Relaxed structures from a DFT study of interstitial Ta in SiC (F-43m)

They can include metastable forms and reference structures, such as a clean host or a free molecule. Learned potentials proposed many of the starting structures, and made any amorphous part.

A periodic cell (C36Si36Ta, charge +3), relaxed in r2SCAN with forces of up to 0.48 eV/Å left:
73
Lattice="0 -4.3567 8.7134 8.7134 0 4.3567 -4.3567 8.7134 0" pbc="T T T"
C 1.104 1.09 1.082
C -1.084 3.234 1.103
Si 2.183 0.015 2.172
Si 0.02 2.166 2.171
Si -2.159 4.333 2.189
Si 2.172 4.335 2.185
Si 0.045 6.535 2.197
C 1.094 -1.073 3.231
C -1.073 1.063 3.235
C 3.27 1.083 3.258
C 1.085 3.253 3.272
C -1.08 5.441 3.264
C 3.221 5.43 3.303
C 1.104 7.632 3.28
Si 0.012 -0.011 4.334
Si 2.209 2.175 4.332
Si 0.056 4.399 4.329
Si -2.165 6.581 4.305
Si 4.361 0.005 4.351
Si 8.638 0.081 4.396
Si 6.524 2.164 4.381
Si 4.353 4.354 4.364
Si 2.166 6.556 4.382
C 3.282 -1.095 5.43
C 1.138 1.044 5.404
C -1.037 3.315 5.44
C 3.266 3.263 5.435
C -3.307 5.536 5.357
C 3.27 7.625 5.444
C 5.44 1.083 5.452
C 5.42 5.389 5.501
C 1.094 5.452 5.458
Si -0.008 -2.168 6.538
Si 4.38 -2.155 6.52
Si 2.204 -0.037 6.527
Si 6.525 -0.012 6.517
Si 0.241 2.145 6.51
Si 4.341 2.166 6.513
Si 2.201 4.368 6.517
Si -2.193 4.689 6.475
Si 4.355 6.547 6.532
Ta -2.243 2.247 6.684
C -3.454 3.481 7.523
C 1.117 -1.124 7.622
C 5.453 -1.081 7.62
C 3.265 1.083 7.617
C 1.114 3.281 7.616
C 5.426 3.261 7.616
C -1.058 5.493 7.636
C 3.267 5.451 7.6
C -0.952 0.976 7.69
Si 6.543 2.164 8.522
Si 2.189 -2.18 8.733
Si 6.525 -2.202 8.683
Si 4.304 -0.051 8.682
Si 2.162 2.164 8.692
Si 0.005 4.362 8.704
Si 4.339 4.377 8.69
Si 0.076 -0.075 8.778
Si -1.945 1.944 9.056
C 3.176 3.323 9.738
C 5.43 -3.254 9.783
C 3.257 -1.093 9.816
C 7.643 -1.123 9.757
C 5.386 1.038 9.82
C 1.12 1.081 9.815
C -1.031 3.297 9.847
Si 4.337 -2.201 10.884
Si 6.54 -0.246 10.876
Si 4.023 2.203 10.85
Si 2.134 4.399 10.89
C 7.591 -3.233 11.967
C 5.423 -1.125 12.003

A periodic cell (C36Si36Ta, charge +3, net moment 2 μB), relaxed in HSE06 with forces of up to 0.21 eV/Å left:
73
Lattice="0 -4.3567 8.7134 8.7134 0 4.3567 -4.3567 8.7134 0" pbc="T T T"
C 1.103 1.091 1.084
C -1.091 3.252 1.099
Si 2.179 0.027 2.196
Si 0.014 2.173 2.166
Si -2.165 4.347 2.185
Si 2.161 4.333 2.178
Si 0.038 6.538 2.203
C -1.064 1.049 3.212
C 1.089 -1.071 3.251
C 3.271 1.087 3.268
C 1.085 3.25 3.263
C 3.216 5.413 3.301
C -1.088 5.45 3.258
C 1.104 7.63 3.279
Si 0.002 -0.003 4.348
Si 2.202 2.181 4.332
Si 0.06 4.408 4.304
Si -2.17 6.573 4.319
Si 4.359 0.001 4.353
Si 8.657 0.058 4.407
Si 6.529 2.16 4.378
Si 4.355 4.354 4.361
Si 2.166 6.545 4.375
C 3.281 -1.101 5.434
C 1.141 1.053 5.409
C 5.441 1.078 5.448
C 3.259 3.27 5.43
C -1.037 3.352 5.41
C -3.299 5.515 5.39
C 3.272 7.611 5.443
C 1.095 5.445 5.454
C 5.421 5.42 5.492
Si -0.01 -2.168 6.54
Si 4.388 -2.156 6.52
Si 2.205 -0.033 6.525
Si 6.524 -0.025 6.507
Ta -2.18 2.236 6.54
Si 4.326 2.165 6.497
Si 2.207 4.374 6.523
Si -2.164 4.693 6.516
Si 0.279 2.122 6.58
Si 4.347 6.546 6.557
C 1.103 -1.105 7.615
C 5.459 -1.092 7.612
C 3.257 1.082 7.61
C 1.136 3.299 7.644
C 5.402 3.281 7.576
C 3.27 5.447 7.619
C -1.012 1.022 7.689
C -3.319 3.359 7.651
C -1.043 5.514 7.66
Si 6.461 2.099 8.433
Si 2.18 -2.163 8.735
Si 6.527 -2.2 8.693
Si 4.305 -0.061 8.662
Si 2.18 2.163 8.709
Si 0.016 4.372 8.72
Si 4.347 4.369 8.701
Si 0.053 -0.062 8.759
Si -2.096 2.113 8.996
C 5.373 1.016 9.745
C 5.441 -3.256 9.801
C 3.256 -1.092 9.815
C 7.632 -1.116 9.773
C 1.1 1.086 9.811
C 3.219 3.304 9.776
C -1.045 3.302 9.854
Si 4.074 2.13 10.845
Si 4.336 -2.199 10.887
Si 6.52 -0.223 10.888
Si 2.152 4.384 10.899
C 7.616 -3.255 11.975
C 5.42 -1.129 12.007

A periodic cell (C36Si36Ta, charge -1, net moment 2 μB), relaxed in HSE06 with forces of up to 0.27 eV/Å left:
73
Lattice="0 -4.3567 8.7134 8.7134 0 4.3567 -4.3567 8.7134 0" pbc="T T T"
C 1.104 1.075 1.079
C -1.069 3.221 1.118
Si 2.195 0.001 2.167
Si 0.026 2.149 2.183
Si -2.148 4.322 2.207
Si 2.192 4.323 2.179
Si 0.067 6.521 2.206
C 1.103 -1.076 3.235
C -1.063 1.048 3.235
C 3.281 1.073 3.255
C 1.111 3.238 3.254
C -1.063 5.446 3.256
C 3.222 5.415 3.287
C 1.13 7.629 3.281
Si 0.005 -0.009 4.341
Si 4.375 -0.003 4.347
Si 2.21 2.169 4.333
Si 0.044 4.36 4.323
Si 4.381 4.374 4.338
Si -2.16 6.563 4.304
Si 8.645 0.074 4.355
Si 6.525 2.181 4.37
Si 2.192 6.538 4.367
C 3.289 -1.105 5.424
C 1.136 1.047 5.405
C 5.451 1.077 5.449
C -1.033 3.316 5.351
C 3.282 3.263 5.424
C 1.108 5.44 5.435
C -3.301 5.535 5.363
C 3.286 7.618 5.439
C 5.457 5.386 5.503
Si -0.009 -2.16 6.531
Si 2.197 -0.039 6.524
Si 6.537 -0.02 6.526
Si 4.348 2.161 6.521
Si 2.207 4.36 6.512
Si -2.169 4.633 6.464
Si 0.03 6.532 6.51
Si 4.377 6.536 6.528
Si 0.188 2.125 6.551
Ta -2.239 2.256 6.679
C -3.546 3.48 7.467
C 1.135 -1.144 7.62
C 5.454 -1.106 7.598
C 3.257 1.065 7.595
C 1.131 3.275 7.61
C 5.423 3.261 7.61
C 3.279 5.447 7.595
C -1.048 5.479 7.63
C -0.916 0.909 7.673
Si 6.503 2.122 8.556
Si 2.198 -2.202 8.718
Si 6.532 -2.197 8.681
Si 4.337 -0.04 8.678
Si 2.167 2.147 8.679
Si 0.007 4.339 8.683
Si 4.35 4.362 8.692
Si 0.077 -0.085 8.758
Si -1.912 1.949 8.994
C 5.377 1.002 9.713
C 3.184 3.297 9.724
C 5.438 -3.267 9.774
C 3.264 -1.115 9.798
C 7.63 -1.112 9.764
C 1.133 1.063 9.819
C -0.999 3.28 9.868
Si 4.351 -2.201 10.873
Si 6.52 -0.164 10.892
Si 4.098 2.195 10.856
Si 2.163 4.384 10.878
C 7.581 -3.213 11.963
C 5.417 -1.132 11.995

A periodic cell (C36Si36Ta, charge -1), relaxed in HSE06 with forces of up to 0.27 eV/Å left:
73
Lattice="0 -4.3567 8.7134 8.7134 0 4.3567 -4.3567 8.7134 0" pbc="T T T"
C 1.107 1.068 1.066
C -1.071 3.218 1.12
Si 2.197 -0.003 2.165
Si 0.023 2.144 2.184
Si -2.148 4.315 2.217
Si 2.186 4.311 2.177
Si 0.07 6.521 2.213
C 1.103 -1.078 3.234
C -1.063 1.051 3.243
C 1.111 3.231 3.248
C 3.278 1.074 3.255
C -1.061 5.447 3.261
C 3.215 5.403 3.28
C 1.128 7.633 3.283
Si 0.005 -0.009 4.342
Si 4.374 0.001 4.348
Si 2.204 2.169 4.336
Si 0.047 4.354 4.321
Si 4.378 4.371 4.338
Si -2.156 6.569 4.306
Si 8.632 0.08 4.357
Si 6.52 2.186 4.369
Si 2.193 6.54 4.362
C -1.032 3.298 5.332
C 3.287 -1.094 5.425
C 1.125 1.056 5.414
C 3.282 3.261 5.426
C 1.115 5.444 5.427
C -3.293 5.533 5.368
C 3.288 7.62 5.436
C 5.451 1.082 5.454
C 5.455 5.375 5.511
Si -2.104 4.627 6.411
Si -0.007 -2.161 6.534
Si 2.189 -0.032 6.53
Si 6.54 -0.014 6.532
Si 0.153 2.161 6.538
Si 4.349 2.164 6.533
Si 2.208 4.36 6.51
Si 0.036 6.542 6.501
Si 4.378 6.536 6.529
Ta -2.287 2.277 6.747
C -3.539 3.491 7.466
C 1.133 -1.144 7.622
C 5.461 -1.105 7.597
C 3.255 1.067 7.605
C 1.128 3.281 7.604
C 5.423 3.261 7.624
C 3.279 5.447 7.597
C -1.033 5.49 7.614
C -0.919 0.899 7.664
Si 6.529 2.149 8.583
Si 2.205 -2.204 8.706
Si 6.535 -2.195 8.682
Si 4.35 -0.042 8.668
Si 2.153 2.151 8.676
Si 0.001 4.336 8.675
Si 4.349 4.362 8.701
Si 0.073 -0.087 8.754
Si -1.897 1.932 9.022
C 5.393 1.015 9.697
C 3.172 3.295 9.734
C 5.437 -3.266 9.772
C 3.266 -1.117 9.791
C 7.63 -1.114 9.764
C 1.128 1.06 9.821
C -0.991 3.276 9.874
Si 4.085 2.121 10.791
Si 4.348 -2.201 10.872
Si 6.541 -0.163 10.915
Si 2.155 4.387 10.879
C 7.575 -3.213 11.966
C 5.41 -1.13 11.993

A periodic cell (C36Si36Ta, net moment 3 μB), relaxed in HSE06 with forces of up to 0.20 eV/Å left:
73
Lattice="0 -4.3567 8.7134 8.7134 0 4.3567 -4.3567 8.7134 0" pbc="T T T"
C 1.1 1.089 1.086
C -1.077 3.231 1.12
Si 2.187 0.011 2.173
Si 0.02 2.161 2.184
Si -2.156 4.326 2.212
Si 2.185 4.336 2.185
Si 0.058 6.532 2.209
C 1.097 -1.069 3.24
C -1.069 1.057 3.24
C 3.274 1.082 3.262
C 1.101 3.25 3.263
C 3.22 5.428 3.299
C -1.071 5.452 3.263
C 1.119 7.637 3.287
Si 0.002 -0.005 4.346
Si 2.203 2.177 4.341
Si 0.039 4.373 4.33
Si -2.167 6.572 4.312
Si 4.364 0.004 4.356
Si 8.633 0.088 4.371
Si 6.518 2.186 4.381
Si 4.367 4.375 4.353
Si 2.181 6.55 4.379
C 3.281 -1.097 5.431
C 1.127 1.055 5.415
C -1.044 3.311 5.36
C 3.272 3.269 5.432
C -3.302 5.534 5.371
C 1.098 5.45 5.446
C 3.277 7.628 5.449
C 5.442 1.084 5.456
C 5.441 5.387 5.516
Si -0.012 -2.159 6.537
Si 2.192 -0.032 6.528
Si 6.53 -0.012 6.529
Si 0.174 2.152 6.533
Si 4.339 2.17 6.524
Si 2.2 4.369 6.518
Si -2.179 4.629 6.478
Si 0.022 6.546 6.519
Si 4.365 6.547 6.536
Ta -2.259 2.252 6.701
C -3.543 3.499 7.489
C 1.124 -1.133 7.626
C 5.448 -1.093 7.61
C 3.252 1.077 7.602
C 1.117 3.283 7.611
C 5.418 3.262 7.619
C -1.056 5.485 7.635
C 3.27 5.456 7.602
C -0.924 0.94 7.69
Si 6.53 2.155 8.561
Si 2.193 -2.188 8.726
Si 6.526 -2.191 8.688
Si 4.326 -0.03 8.686
Si 2.162 2.163 8.685
Si -0.002 4.347 8.693
Si 4.342 4.371 8.697
Si 0.071 -0.074 8.77
Si -1.921 1.943 9.03
C 5.376 1.018 9.741
C 3.173 3.316 9.73
C 5.428 -3.256 9.781
C 3.259 -1.1 9.806
C 7.632 -1.111 9.768
C 1.129 1.077 9.821
C -1.012 3.29 9.872
Si 4.34 -2.192 10.88
Si 6.518 -0.182 10.885
Si 4.07 2.219 10.864
Si 2.149 4.396 10.886
C 7.573 -3.207 11.969
C 5.412 -1.123 12.004

A periodic cell (C36Si36Ta, net moment 1 μB), relaxed in HSE06 with forces of up to 0.20 eV/Å left:
73
Lattice="0 -4.3567 8.7134 8.7134 0 4.3567 -4.3567 8.7134 0" pbc="T T T"
C 1.099 1.079 1.072
C -1.081 3.23 1.122
Si 2.187 0.006 2.169
Si 0.015 2.154 2.186
Si -2.158 4.317 2.229
Si 2.175 4.321 2.183
Si 0.06 6.532 2.217
C 1.095 -1.069 3.237
C -1.07 1.064 3.254
C 3.271 1.079 3.259
C 1.103 3.239 3.258
C 3.206 5.413 3.291
C -1.073 5.455 3.266
C 1.12 7.639 3.292
Si 0.001 -0.004 4.347
Si 2.203 2.173 4.34
Si 0.037 4.364 4.326
Si -2.165 6.581 4.31
Si 4.366 0.008 4.357
Si 8.617 0.098 4.369
Si 6.51 2.193 4.378
Si 4.363 4.372 4.352
Si 2.18 6.546 4.372
C 3.282 -1.089 5.434
C 1.128 1.054 5.415
C -1.032 3.314 5.366
C 3.272 3.264 5.436
C 1.103 5.445 5.435
C -3.308 5.55 5.367
C 3.279 7.627 5.44
C 5.442 1.09 5.459
C 5.436 5.372 5.527
Si -2.117 4.659 6.406
Si -0.019 -2.15 6.536
Si 2.191 -0.027 6.537
Si 6.535 -0.004 6.535
Si 0.176 2.164 6.528
Si 4.343 2.172 6.537
Si 2.201 4.369 6.516
Si 0.033 6.549 6.511
Si 4.364 6.543 6.536
Ta -2.283 2.3 6.783
C -3.539 3.523 7.473
C 1.123 -1.133 7.626
C 5.456 -1.092 7.606
C 3.251 1.079 7.616
C 1.12 3.288 7.615
C 5.42 3.262 7.64
C -1.043 5.496 7.624
C 3.27 5.453 7.606
C -0.934 0.927 7.666
Si 6.515 2.147 8.601
Si 2.197 -2.192 8.717
Si 6.527 -2.19 8.687
Si 4.342 -0.03 8.678
Si 2.15 2.161 8.687
Si 0.001 4.353 8.689
Si 4.34 4.369 8.709
Si 0.067 -0.076 8.766
Si -1.91 1.92 9.062
C 5.396 1.035 9.717
C 3.169 3.304 9.747
C 5.429 -3.254 9.779
C 3.26 -1.101 9.797
C 7.62 -1.103 9.771
C 1.119 1.071 9.823
C -1 3.288 9.872
Si 4.079 2.124 10.802
Si 4.337 -2.193 10.877
Si 6.517 -0.157 10.902
Si 2.143 4.396 10.885
C 7.564 -3.201 11.969
C 5.402 -1.119 11.999

A periodic cell (C36Si36Ta, charge +2, net moment 1 μB), relaxed in HSE06 with forces of up to 0.30 eV/Å left:
73
Lattice="0 -4.3567 8.7134 8.7134 0 4.3567 -4.3567 8.7134 0" pbc="T T T"
C 1.105 1.091 1.083
C -1.088 3.251 1.104
Si 2.178 0.024 2.199
Si 0.015 2.172 2.172
Si -2.163 4.345 2.195
Si 2.164 4.329 2.174
Si 0.041 6.541 2.206
C -1.066 1.055 3.224
C 1.088 -1.072 3.255
C 3.27 1.087 3.27
C 1.095 3.248 3.256
C 3.212 5.409 3.298
C -1.082 5.458 3.257
C 1.107 7.635 3.28
Si 2.199 2.182 4.337
Si 0.054 4.392 4.302
Si -2.166 6.574 4.321
Si -0.001 -0.002 4.353
Si 4.361 0.004 4.356
Si 8.655 0.06 4.409
Si 6.528 2.165 4.382
Si 4.353 4.355 4.362
Si 2.169 6.547 4.374
C 3.28 -1.094 5.434
C 1.13 1.06 5.416
C -1.016 3.319 5.362
C 3.259 3.27 5.436
C 1.097 5.449 5.444
C -3.291 5.509 5.395
C 3.273 7.615 5.447
C 5.443 1.08 5.455
C 5.421 5.418 5.501
Si -0.005 -2.169 6.54
Si 4.389 -2.156 6.513
Si 2.195 -0.026 6.525
Si 6.527 -0.019 6.521
Si 0.235 2.187 6.529
Si 4.331 2.169 6.511
Si 2.203 4.377 6.524
Si -2.124 4.658 6.477
Ta -2.215 2.216 6.579
Si 4.346 6.546 6.562
C 1.104 -1.108 7.616
C 5.459 -1.099 7.609
C 3.251 1.083 7.609
C 1.128 3.303 7.639
C 5.405 3.281 7.588
C 3.269 5.447 7.623
C -1.042 5.51 7.647
C -1.009 1.003 7.69
C -3.34 3.351 7.659
Si 6.515 2.161 8.481
Si 2.183 -2.167 8.726
Si 6.525 -2.198 8.695
Si 4.319 -0.053 8.655
Si 2.168 2.165 8.7
Si 0.008 4.367 8.712
Si 4.35 4.363 8.707
Si 0.051 -0.058 8.753
Si -2.085 2.105 9.007
C 5.376 1.006 9.723
C 5.435 -3.256 9.799
C 3.258 -1.092 9.805
C 7.634 -1.122 9.774
C 1.1 1.086 9.812
C 3.208 3.302 9.772
C -1.042 3.304 9.862
Si 4.074 2.119 10.829
Si 4.332 -2.196 10.885
Si 6.513 -0.232 10.894
Si 2.151 4.385 10.895
C 7.614 -3.253 11.975
C 5.408 -1.138 12.013

A periodic cell (C36Si36Ta, charge +5), relaxed in DD-RSH-CAM:
73
Lattice="0 -4.3567 8.7134 8.7134 0 4.3567 -4.3567 8.7134 0" pbc="T T T"
C 1.108 1.091 1.08
C -1.096 3.259 1.09
Si 2.176 0.03 2.209
Si 0.023 2.179 2.155
Si 2.159 4.336 2.174
Si -2.165 4.358 2.176
Si 0.032 6.543 2.207
C -1.055 1.051 3.211
C 1.09 -1.079 3.257
C 3.271 1.085 3.269
C 1.086 3.254 3.264
C 3.215 5.415 3.303
C -1.093 5.451 3.26
C 1.1 7.629 3.278
Si 0.014 -0.011 4.343
Si 2.213 2.184 4.325
Si 0.066 4.42 4.292
Si -2.164 6.573 4.327
Si 4.358 -0.001 4.355
Si 8.652 0.062 4.419
Si 6.529 2.146 4.386
Si 4.347 4.346 4.365
Si 2.155 6.548 4.38
C 3.281 -1.099 5.438
C 1.146 1.056 5.407
C -1.046 3.307 5.396
C 3.26 3.269 5.433
C -3.286 5.492 5.404
C 3.274 7.611 5.445
C 5.442 1.075 5.452
C 1.09 5.442 5.46
C 5.413 5.426 5.488
Si 0.002 -2.18 6.544
Si 4.385 -2.153 6.519
Si 2.211 -0.03 6.525
Si 6.523 -0.026 6.507
Ta -2.177 2.17 6.532
Si 0.311 2.183 6.517
Si 4.331 2.165 6.494
Si 2.215 4.379 6.521
Si -2.166 4.663 6.527
Si 4.338 6.548 6.567
C 1.097 -1.093 7.612
C 5.463 -1.093 7.619
C 3.264 1.092 7.615
C 1.136 3.303 7.643
C 5.409 3.286 7.572
C 3.273 5.442 7.623
C -1.047 1.042 7.666
C -3.303 3.318 7.663
C -1.053 5.502 7.652
Si 6.531 2.167 8.401
Si 4.294 -0.069 8.645
Si 2.179 -2.156 8.733
Si 6.524 -2.213 8.688
Si 2.18 2.167 8.71
Si 0.011 4.37 8.721
Si 4.349 4.366 8.7
Si 0.063 -0.063 8.772
Si -2.178 2.194 9.02
C 5.436 -3.26 9.798
C 3.262 -1.086 9.815
C 7.646 -1.137 9.766
C 5.399 1.041 9.76
C 1.092 1.097 9.805
C 3.22 3.306 9.779
C -1.053 3.305 9.856
Si 4.327 -2.211 10.884
Si 6.525 -0.314 10.891
Si 4.049 2.185 10.901
Si 2.141 4.385 10.901
C 7.62 -3.263 11.973
C 5.41 -1.147 12.014

A periodic cell (C36Si36Ta, charge +4, net moment 1 μB), relaxed in DD-RSH-CAM with forces of up to 0.27 eV/Å left:
73
Lattice="0 -4.3567 8.7134 8.7134 0 4.3567 -4.3567 8.7134 0" pbc="T T T"
C 1.105 1.089 1.08
C -1.092 3.259 1.088
Si 2.175 0.029 2.203
Si 0.021 2.176 2.155
Si 2.158 4.335 2.177
Si -2.163 4.354 2.18
Si 0.031 6.541 2.207
C -1.055 1.044 3.205
C 1.09 -1.077 3.254
C 3.271 1.085 3.269
C 1.085 3.25 3.261
C -1.089 5.448 3.26
C 3.211 5.409 3.306
C 1.1 7.63 3.279
Si 0.009 -0.008 4.345
Si 2.207 2.182 4.327
Si 0.062 4.41 4.301
Si -2.166 6.57 4.323
Si 4.359 0 4.355
Si 8.656 0.055 4.41
Si 6.532 2.148 4.383
Si 4.35 4.349 4.363
Si 2.157 6.546 4.38
C 3.282 -1.101 5.438
C 1.146 1.049 5.404
C -1.037 3.326 5.399
C 3.261 3.268 5.431
C -3.294 5.504 5.393
C 3.272 7.608 5.444
C 5.443 1.075 5.452
C 1.091 5.443 5.459
C 5.414 5.417 5.493
Si -0.003 -2.181 6.543
Si 4.387 -2.156 6.523
Si 2.208 -0.032 6.524
Si 6.526 -0.028 6.507
Si 0.299 2.148 6.544
Ta -2.183 2.193 6.527
Si 4.332 2.166 6.496
Si 2.21 4.376 6.521
Si -2.166 4.683 6.523
Si 4.341 6.546 6.564
C 1.096 -1.096 7.613
C 5.461 -1.089 7.621
C 3.259 1.092 7.611
C 1.135 3.303 7.642
C 5.41 3.283 7.574
C 3.271 5.442 7.62
C -1.02 1.063 7.675
C -3.312 3.337 7.656
C -1.045 5.51 7.66
Si 6.512 2.135 8.41
Si 4.293 -0.056 8.649
Si 2.179 -2.161 8.733
Si 6.524 -2.212 8.691
Si 2.18 2.168 8.71
Si 0.011 4.372 8.72
Si 4.35 4.368 8.7
Si 0.064 -0.05 8.768
Si -2.153 2.156 9.011
C 5.381 1.055 9.75
C 5.437 -3.26 9.8
C 3.261 -1.086 9.815
C 7.638 -1.131 9.77
C 1.097 1.097 9.811
C 3.222 3.306 9.781
C -1.055 3.304 9.854
Si 4.33 -2.208 10.884
Si 6.524 -0.278 10.894
Si 4.058 2.161 10.89
Si 2.145 4.384 10.902
C 7.618 -3.263 11.974
C 5.415 -1.143 12.012

A periodic cell (C36Si36Ta, charge +3), relaxed in DD-RSH-CAM with forces of up to 0.27 eV/Å left:
73
Lattice="0 -4.3567 8.7134 8.7134 0 4.3567 -4.3567 8.7134 0" pbc="T T T"
C 1.091 1.075 1.073
C -1.093 3.269 1.075
Si 2.196 -0.006 2.147
Si 0.057 2.197 2.142
Si -2.188 4.475 2.054
Si 0.016 6.552 2.161
C 1.124 -1.138 3.214
C 1.108 3.272 3.247
C -1.08 5.451 3.233
C -1.058 1.103 3.254
C 3.25 1.063 3.266
C 3.24 5.45 3.282
C 1.088 7.631 3.261
Si -1.973 2.68 3.838
Si 0.165 -0.063 4.294
Si 2.193 2.191 4.325
Si 0.057 4.398 4.309
Si -2.152 6.516 4.345
Si 4.348 -0.019 4.354
Si 4.314 4.368 4.367
Si 2.164 6.549 4.36
Si 4.357 8.71 4.356
Si 6.521 2.066 4.457
C 3.264 -1.103 5.436
Ta -1.71 1.093 5.438
C 1.113 1.087 5.429
C -1.053 3.278 5.4
C 3.231 3.277 5.438
C -3.258 5.438 5.421
C 1.085 5.462 5.441
C 5.43 5.503 5.361
C 3.261 7.637 5.446
C 5.423 1.037 5.504
Si 2.196 -0.016 6.525
Si 6.512 -0.036 6.547
Si 4.313 2.179 6.5
Si -2.186 4.373 6.522
Si 2.184 4.392 6.524
Si -0.006 6.53 6.528
Si 4.34 6.539 6.5
Si 0.054 -2.215 6.562
Si 0.174 2.243 6.573
C 5.345 3.435 7.447
C 1.12 -1.099 7.62
C 5.433 -1.094 7.644
C -1.05 1.08 7.618
C 3.242 1.102 7.601
C -3.266 3.28 7.587
C -1.087 5.434 7.61
C 3.254 5.484 7.614
C 1.125 3.317 7.656
Si 2.186 -2.205 8.708
Si 6.505 -2.186 8.713
Si 4.258 -0.05 8.668
Si 0.067 -0.017 8.727
Si -2.188 2.224 8.681
Si 2.195 2.185 8.725
Si -0.003 4.38 8.719
Si 4.324 4.402 8.699
C 5.44 -3.256 9.813
C 3.25 -1.12 9.808
C 7.656 -1.1 9.826
C 1.104 1.097 9.8
C 5.129 1.086 9.805
C -1.078 3.266 9.774
C 3.252 3.307 9.787
Si 4.323 -2.216 10.893
Si 2.191 0.007 10.882
Si 4.261 2.237 10.93
Si 2.164 4.37 10.892
Si 6.735 -0.486 11.385
C 7.622 -3.273 11.988
C 5.347 -1.247 12.137

A periodic cell (C36Si36Ta, charge +2, net moment 1 μB), relaxed in DD-RSH-CAM with forces of up to 0.38 eV/Å left:
73
Lattice="0 -4.3567 8.7134 8.7134 0 4.3567 -4.3567 8.7134 0" pbc="T T T"
C 1.103 1.085 1.076
C -1.084 3.235 1.108
Si 2.187 0.014 2.169
Si 0.016 2.161 2.172
Si -2.16 4.328 2.201
Si 2.168 4.334 2.187
Si 0.051 6.531 2.207
C 1.094 -1.066 3.231
C -1.07 1.058 3.231
C 3.273 1.081 3.257
C 1.087 3.245 3.268
C -1.082 5.444 3.265
C 3.214 5.425 3.303
C 1.109 7.634 3.286
Si 0.005 -0.005 4.338
Si 2.207 2.174 4.333
Si 0.051 4.389 4.328
Si -2.17 6.583 4.304
Si 4.36 0.004 4.354
Si 8.637 0.082 4.382
Si 6.521 2.172 4.378
Si 4.363 4.365 4.357
Si 2.167 6.549 4.381
C 3.28 -1.097 5.433
C 1.138 1.046 5.404
C -1.036 3.337 5.449
C 3.267 3.267 5.431
C -3.316 5.551 5.356
C 3.276 7.62 5.439
C 5.44 1.084 5.451
C 1.092 5.446 5.458
C 5.433 5.388 5.507
Si -0.016 -2.156 6.537
Si 4.381 -2.158 6.522
Si 2.201 -0.035 6.532
Si 6.527 -0.013 6.515
Si 4.338 2.168 6.515
Si 2.201 4.367 6.518
Si -2.187 4.706 6.467
Si 4.362 6.544 6.534
Si 0.239 2.115 6.553
Ta -2.23 2.273 6.658
C -3.452 3.477 7.51
C 1.12 -1.125 7.623
C 5.454 -1.085 7.615
C 3.261 1.081 7.617
C 1.123 3.281 7.624
C 5.418 3.266 7.615
C -1.054 5.499 7.646
C 3.268 5.451 7.601
C -0.949 0.959 7.673
Si 6.49 2.115 8.522
Si 2.189 -2.178 8.732
Si 6.528 -2.196 8.686
Si 4.314 -0.047 8.685
Si 2.163 2.161 8.697
Si 0.009 4.359 8.704
Si 4.34 4.377 8.695
Si 0.069 -0.075 8.769
Si -1.941 1.95 9.033
C 3.18 3.317 9.745
C 5.432 -3.253 9.785
C 3.256 -1.093 9.817
C 7.628 -1.107 9.764
C 5.387 1.028 9.787
C 1.116 1.077 9.819
C -1.017 3.289 9.856
Si 4.044 2.175 10.841
Si 4.34 -2.196 10.884
Si 6.534 -0.2 10.896
Si 2.138 4.397 10.89
C 7.586 -3.226 11.967
C 5.42 -1.121 12.003

A periodic cell (C36Si36Ta, charge +1, net moment 2 μB), relaxed in DD-RSH-CAM with forces of up to 0.33 eV/Å left:
73
Lattice="0 -4.3567 8.7134 8.7134 0 4.3567 -4.3567 8.7134 0" pbc="T T T"
C 1.105 1.086 1.076
C -1.082 3.232 1.116
Si 2.187 0.01 2.17
Si 0.016 2.16 2.18
Si -2.159 4.321 2.216
Si 2.174 4.329 2.185
Si 0.058 6.532 2.216
C 1.095 -1.068 3.235
C -1.07 1.06 3.244
C 3.272 1.081 3.259
C 1.095 3.245 3.264
C -1.076 5.449 3.268
C 3.216 5.423 3.296
C 1.116 7.637 3.29
Si 0.005 -0.006 4.343
Si 2.203 2.174 4.337
Si 0.043 4.374 4.33
Si -2.167 6.583 4.307
Si 4.362 0.005 4.356
Si 8.625 0.097 4.381
Si 6.514 2.182 4.381
Si 4.363 4.367 4.355
Si 2.176 6.55 4.378
C 3.28 -1.093 5.433
C 1.13 1.053 5.413
C -1.043 3.305 5.388
C 3.27 3.266 5.432
C 1.098 5.448 5.445
C -3.308 5.545 5.363
C 3.279 7.626 5.442
C 5.44 1.085 5.457
C 5.434 5.378 5.519
Si -2.149 4.671 6.436
Si -0.014 -2.155 6.538
Si 4.385 -2.159 6.516
Si 2.195 -0.03 6.534
Si 6.532 -0.008 6.528
Si 0.191 2.154 6.528
Si 4.34 2.171 6.526
Si 2.201 4.367 6.516
Si 4.364 6.545 6.536
Ta -2.279 2.275 6.722
C -3.493 3.505 7.503
C 1.119 -1.127 7.626
C 5.456 -1.09 7.612
C 3.256 1.081 7.615
C 1.116 3.285 7.614
C 5.418 3.261 7.628
C -1.049 5.496 7.632
C 3.269 5.452 7.602
C -0.945 0.938 7.671
Si 6.528 2.155 8.566
Si 2.194 -2.181 8.722
Si 6.528 -2.194 8.687
Si 4.332 -0.037 8.68
Si 2.154 2.164 8.687
Si 0 4.351 8.694
Si 4.341 4.373 8.699
Si 0.066 -0.073 8.767
Si -1.918 1.929 9.057
C 3.168 3.318 9.741
C 5.427 -3.255 9.78
C 3.26 -1.095 9.807
C 7.63 -1.111 9.764
C 5.392 1.03 9.754
C 1.121 1.077 9.821
C -1.007 3.287 9.87
Si 4.05 2.151 10.803
Si 4.337 -2.194 10.88
Si 6.54 -0.196 10.906
Si 2.138 4.398 10.888
C 7.573 -3.213 11.968
C 5.409 -1.124 12.002
